{"compound": "monoclinic Al2Ga2NP3", "space_group": "Pm, #6", "system": "point defect O_{N} (next to 2 Al and 2 Ga), site fraction 1/4", "method": "r2SCAN", "substitution energy E_sub [eV]": -1.67}
{"compound": "tetragonal Cu2AuSiS4", "space_group": "I-42m, #121", "system": "(100) face, film 13.4 angstroms in thickness", "method": "r2SCAN-L", "remark": "doubtful: it includes the strain energy of another functional's geometry", "γ_surf [J/m2]": 0.47}
{"compound": "orthorhombic CoB", "space_group": "Cmcm, #63", "method": "PBEsol", "mean atomic volume [A^3/atom]": 7.6, "expt.": "CoB (Pnma): volume = 7.86 Å³/atom (diffraction)"}
{"compound": "orthorhombic Cd2BeO3", "space_group": "Cmc21, #36", "method": "r2SCAN", "mean atomic volume [A^3/atom]": 12.1}